Computed values

Within HSEsol, LaOH (space group F$\bar{4}$3m, cubic) is found to have a calculated VBM–CBM gap of 4.65 eV.
Within PET-OMat-S (machine-learned potential), the cobalt nickel silicide CoNi$_{4}$Si$_{10}$ (space group C2/m, monoclinic) is found to have a G$_{VRH}$ of 45.07 GPa, a Hill Young's modulus E$_{H}$ of 122.4 GPa, a ν (Hill average) of 0.358, a polycrystalline P-wave velocity of 6.496 km s⁻¹, a polycrystalline transverse sound velocity of 3.052 km s⁻¹ and a Θ$_{D}$ (elastic) of 433.3 K.
C$_{4}$H$_{12}$Br$_{4}$FeP (space group F$\bar{4}$3m, cubic) (at 1 GPa) was studied in HSE06+D3, where its total magnetic moment per atom equals 0.23 μB per atom.
Within RS-DDH, C$_{20}$H$_{12}$F$_{2}$N$_{4}$O$_{4}$ (space group C2/c, monoclinic) (+0.5% biaxial strain in the (100) plane) is found to have a calculated VBM–CBM gap of 3.68 eV.
Within PET-OMat-S (machine-learned potential), the Ru-In-Sn compound Ru$_{6}$In$_{5}$Sn (space group Cmmm, orthorhombic) is found to have a lowest q = 0 optical phonon frequency ν$_{opt}$ (minus sign if imaginary) of 64.90 cm-1.
Within DFT (LDA), the V-Mo-Cr compound V$_{3}$Mo$_{2}$Cr$_{4}$ (space group P$\bar{3}$m1, trigonal) (+1.5% shear strain between [1-100] and [11-20]) is found to have a calculated VBM–CBM gap of 0.00 eV.
RbMg$_{4}$PAs$_{2}$ (space group P4/mmm, tetragonal) was studied in AM05, where its lowest q = 0 optical phonon frequency ν$_{opt}$ (minus sign if imaginary) equals 34.32 cm-1.
Mo$_{2}$Re$_{2}$S$_{7}$Se (space group P3m1, trigonal) (at 2 GPa) was studied in r2SCAN+D3(BJ), where its DOS within ~0.4 eV of E$_{F}$ equals 0.472 states/eV per atom.
Within revTPSS, silver(II) sulfate (AgSO$_{4}$) (space group I$\bar{4}$, tetragonal) (remark: doubtful: a missing or small moment may come from starting with too little spin, or none) is found to have a DOS within ~0.2 eV of E$_{F}$ of 0.614 states/eV per atom.
Within DFT-HSE06, the europium nickel antimonide EuNi$_{4}$Sb$_{2}$ (space group R$\bar{3}$m, rhombohedral) is found to have a total magnetic moment per atom of 1.22 μB per atom.
Within MACE-MPA-0 (machine-learned potential), TiTeSe$_{4}$O$_{12}$ (space group P$\bar{1}$, triclinic) is found to have a V/N of 16.2 Å³/atom.
Within HSE06+BSE, BN (space group F-43m) (+2.4% shear strain between [110] and [001]) is found to have a median of the energy distribution of optical transitions of 11.39 eV.
the La-Fe-Co compound LaFeCo (space group Imma, orthorhombic) was studied in DFT-r2SCAN, where its V/N equals 17.3 Å³/atom.
lithium trisilicate (Li$_{2}$Si$_{3}$O$_{7}$) (space group Pbcm, orthorhombic) (+1.6% uniaxial strain along [100]) was studied in DFT-HSE06, where its V/N equals 12.1 Å³/atom. As measured, unstrained Li2Si3O7 (Pbcm) has a volume of 11.95 Å³/atom (298 K, diffraction).
Within MS-B86bl, the calcium scandium telluride CaSc$_{2}$Te$_{4}$ (space group I422, tetragonal) is found to have a V/N of 35.5 Å³/atom.
Within DFT-r2SCAN, the Ag-Cu-La-Bi compound AgCu$_{2}$LaBi$_{2}$ (space group P$\bar{3}$m1, trigonal) is found to have a DOS within ~0.2 eV of E$_{F}$ of 0.077 states/eV per atom.